First-principles data

We ran HSE on Zr2BiAsSe2 in Cm and found that its calculated E$_g$ is 0.22 eV.
When 1T-HfS2 in P-3m1 (-0.75% biaxial strain in the (0001) plane) is calculated with GW (G0W0 from r2SCAN), the calculated E$_g$^dir is 3.043 eV.
When Rb$_5$InC$_2$O$_6$F$_2$ in Pm is calculated with SevenNet-l3i5 (machine-learned potential) (remark: without LO-TO splitting), the highest-frequency Γ mode without LO–TO splitting is 1440 1/cm.
When ZrAgIn in F$\bar{4}$3m is calculated with DFT-LDA, the polycrystalline shear modulus in the Voigt-Reuss-Hill approximation is 47.04 GPa, the Hill-averaged Young's modulus is 123.9 GPa, the second-order elastic constant C$_{11}$ is 165.3 GPa, the second-order elastic constant C$_{12}$ is 86.68 GPa, the second-order elastic constant C$_{44}$ is 53.02 GPa and the ν$_{VRH}$ is 0.317.
When Y$_3$Zr$_3$SbAs$_5$ in Cm is calculated with HSE12, the calculated E$_g$ is 0.00 eV.
We ran HSE on Ba$_2$In$_2$O$_5$ in P4/mmm and found that its calculated E$_g$ is 1.51 eV. Experiment gives Ba2In2O5 (Ima2) an optical gap of 2.94 eV (at an unstated temperature, by diffuse reflectance spectroscopy, on a polycrystal).
When Sr$_2$ZrMnO$_6$ in Fm$\bar{3}$m is calculated with vdW-DF (remark: not the ground state; doubtful: it includes the strain energy of another functional's geometry), the ΔH$_f$ is -3.04 eV/atom.
When La$_3$Bi$_2$S in Immm is calculated with SG4, the density of states N(E) averaged over approximately E$_F$ ± 0.2 eV is 0.390 states/eV per atom.
When CaAlAsO in P6$_3$mc is calculated with GGA-PBEsol, the Debye temperature from elastic wave velocities is 434.2 K.
We ran GGA-PBEsol on TaMoCoPt in Pmmm and found that its lowest optical-branch frequency at the BZ center (negative for an imaginary mode) is 123.2 1/cm.
We ran mBJ on NbAs2 in C2/m (+1% biaxial strain in the (001) plane) and found that its calculated E$_g$ is 0.00 eV. Experiment gives unstrained NbAs2 (C2/m) a band gap of 0 eV (a metal, no gap).
We ran DFT-LDA on ZrSn$_3$O$_8$ in Pmmm (remark: doubtful: it includes the strain energy of another functional's geometry) and found that its ΔH$_f$ is -2.37 eV/atom.
When Ti$_3$CrN$_4$ in Pm$\bar{3}$m is calculated with MACE-MPA-0 (machine-learned potential), the mean atomic volume is 9.2 Å3/atom.
When Hf$_2$N in R$\bar{3}$m is calculated with PET-OMAD-S (machine-learned potential), the polycrystalline shear modulus in the Voigt-Reuss-Hill approximation is 68.82 GPa, the Hill-averaged Young's modulus is 182.7 GPa, the second-order elastic constant C$_{11}$ is 294.4 GPa, the second-order elastic constant C$_{12}$ is 116.2 GPa, the second-order elastic constant C$_{13}$ is 112.6 GPa and the second-order elastic constant C$_{33}$ is 312.2 GPa.
We ran GGA-PBEsol on Ra$_3$Sr$_3$S$_2$O$_4$ in P$\bar{1}$ and found that its transverse wave speed c$_T$ in a polycrystalline solid is 2.043 km s⁻¹ and its Debye temperature from elastic wave velocities is 234.6 K.
When Sc2YGaN4 in R3m is calculated with r²SCAN, the ΔH$_f$ is -1.56 eV/atom.
When KAlTe$_2$ in I4/mcm is calculated with GGA-PBEsol, the highest zone-center phonon frequency of the computed cell is 335.5 1/cm.
When Ag$_2$MnSiS$_3$Se in Cm is calculated with HSE (remark: without LO-TO splitting), the highest-frequency Γ mode without LO–TO splitting is 502 1/cm.
We ran r²SCAN on Cs$_2$SrMg$_2$S$_4$ in C2/m and found that its lowest optical-branch frequency at the BZ center (negative for an imaginary mode) is 38.96 1/cm, its average high-frequency dielectric constant is 3.627 and its directionally averaged long-wavelength refractive index is 1.905.
When chalcopyrite ZnSnAs$_2$ in I$\bar{4}$2d (+1% biaxial strain in the (001) plane, other dimensions held) is calculated with evGW@r2SCAN, the calculated E$_g$ is 0.53 eV. When unstrained ZnSnAs2 (I-42d) is measured, the band gap is 0.7 eV (polycrystal, thermal gap from Arrhenius slope of high-temperature conductivity).
When ErHAt2 in P63/mmc is calculated with HSE06+D3(BJ), the largest local spin magnetic moment μ$_{spin}$ is 2.980 μB.
We ran DFT-LDA on Ru$_3$CuAl$_4$ in P4/mmm and found that its calculated E$_g$ is 0.00 eV.
We ran PET-OMat-S (machine-learned potential) on YCu$_5$Te in P4/mmm and found that its ΔH$_f$ is 0.11 eV/atom.
We ran r²SCAN on Sc2GeO in P63/mmc and found that its density of states N(E) averaged over approximately E$_F$ ± 0.2 eV is 0.481 states/eV per atom.
When Nb$_2$Fe$_3$Co in R$\bar{3}$m is calculated with r²SCAN (remark: doubtful; without LO-TO splitting), the highest-frequency Γ mode without LO–TO splitting is 389 1/cm.
When Li$_2$AlRhO$_4$ in P2/m is calculated with PET-OMat-S (machine-learned potential), the mean atomic volume is 9.0 Å3/atom.
When Fr3CsPt2H4 in Amm2 (+3% biaxial strain in the (100) plane, other dimensions held) is calculated with r2SCAN-L, the strain energy is 4.013 meV atom⁻¹ and the half-trace of the in-plane stress tensor (compression negative) is 0.899 GPa.
We ran EAM (force field) on Co3NiCu8 in P-3m1 and found that its second-order elastic constant C$_{44}$ is 48.25 GPa, its highest zone-center phonon frequency of the computed cell is 292.6 1/cm, its energy of mixing ΔE$_{mix}$ (reference states: NiCu$_2$ and CoCu$_2$, both in space group P$\bar{3}$m1) is 0.162 meV atom⁻¹, its ν$_{VRH}$ is 0.310, its speed of sound (longitudinal, polycrystalline) is 4.863 km s⁻¹ and its transverse wave speed c$_T$ in a polycrystalline solid is 2.553 km s⁻¹.
When Li$_2$SrSnSe$_4$ in I$\bar{4}$2m is calculated with HSE, the calculated E$_g$ is 2.62 eV.
When CaAg$_3$Ga in I4mm is calculated with HSE, the lowest optical-branch frequency at the BZ center (negative for an imaginary mode) is 76.99 1/cm.
We ran DFT-LDA on CrC in Fm-3m (+1.6% biaxial strain in the (110) plane, other dimensions held) and found that its density of states N(E) averaged over approximately E$_F$ ± 0.2 eV is 1.092 states/eV per atom, its average v$_F$ is 3.064 10⁵ m/s and its largest local spin magnetic moment μ$_{spin}$ is 0.002 μB.
When ReCrB$_2$ in Amm2 is calculated with RPA@r2SCAN, the ΔH$_f$ is -0.33 eV/atom.